Simulation summary

1. scandium aluminum nitride ScAlN2 (space group R3m, rhombohedral), (11-20) surface, 4.8 Å film: LDA ionization potential 4.46 eV
2. diamond cubic silicon, (110) surface, 17.4 Å film, hydrogen-capped: GGA-PBE ionization potential 4.65 eV
3. rock-salt potassium hydride, (001) surface, 5.6 Å film: GGA-PBEsol ionization potential 3.80 eV
4. Sb6SSe4Te4, two-dimensional crystal: PBEsol+D3(BJ) (remark: doubtful) ionization potential 5.10 eV
5. ZnHgSSe (space group P3m1), (11-20) surface, 4.1 Å film: GGA-PBE ionization potential 5.99 eV
6. YInB2N4 (space group Cm, monoclinic), (010) surface, 7.2 Å film: GGA-PBEsol ionization potential 4.21 eV
7. Sr2OS (space group R-3m, rhombohedral), (11-20) surface, 3.9 Å film: GGA-PBE ionization potential 3.90 eV
8. Pb2SeTe (space group R-3m, rhombohedral), (11-20) surface, 9.0 Å film: HSEsol ionization potential 5.25 eV
9. zirconium tin sulfide ZrSnS4 (space group P2/m, monoclinic), two-dimensional crystal, 2 layers: PBE+D3(BJ) ionization potential 6.54 eV
10. silver gallium oxide (space group P3m1, trigonal), (11-20) surface, 4.7 Å film: GGA-PBEsol ionization potential 6.18 eV
11. copper indium aluminum oxide Cu2InAlO4 (space group P-3m1, trigonal), (11-20) surface, 6.1 Å film: PBE+D3 ionization potential 4.63 eV
12. W2MoS5Se (space group Cm), sheet, 2 layers: LDA (remark: doubtful) ionization potential 5.66 eV
13. Ga3AlAs4 (space group R3m), (11-20) surface, 4.0 Å film: GGA-PBEsol ionization potential 5.33 eV
14. MgSn2O3 (space group P21/m), (010) surface, 4.0 Å film: HSE06@PBE ionization potential 5.60 eV
15. In3PAsSb (space group Imm2, orthorhombic), (100) surface, 8.7 Å film: HSE ionization potential 5.07 eV
16. strontium nickel molybdate (space group I4/m, tetragonal), (100) surface, 11.1 Å film: GGA-PBE (remark: not the ground state) ionization potential 4.94 eV
17. gallium aluminum phosphide Ga3Al2P5 (space group R3m, rhombohedral), (11-20) surface, 7.8 Å film: r²SCAN ionization potential 5.81 eV
18. In2SeS (space group P-3m1, trigonal), two-dimensional crystal, 2 layers: HSEsol ionization potential 6.34 eV
19. HfSSe, neutral hafnium vacancy (V_{Hf}) (next to 1 S and 5 Se) in a sheet, 27-atom cell: r²SCAN (remark: doubtful) ionization potential 6.18 eV
20. cadmium mercury telluride CdHgTe2 (space group R3m, rhombohedral), (11-20) surface, 7.0 Å film: r²SCAN ionization potential 5.28 eV
21. galena (PbS) (space group Fm-3m), (110) surface, 8.5 Å film: SCAN ionization potential 4.90 eV; vs experiment: PbS (Fm-3m): ionisation energy 5 eV (photoemission threshold)
22. Sn3S4Se2 (space group Cm, monoclinic), two-dimensional crystal, 1 layer: PBE+D3(BJ) (remark: doubtful) ionization potential 6.10 eV
23. cubic SrF2 (space group Fm-3m), (110) surface, 14.3 Å film: HSE ionization potential 8.03 eV; vs experiment: SrF2 (Fm-3m): ionisation energy 10.96 eV (printed as work function, Fermi energy plus half the gap)
24. ZnTe (space group F-43m), (110) surface, 4.4 Å film: GGA-PBE ionization potential 5.40 eV; vs experiment: ionisation energy 5.76 eV ((110) face)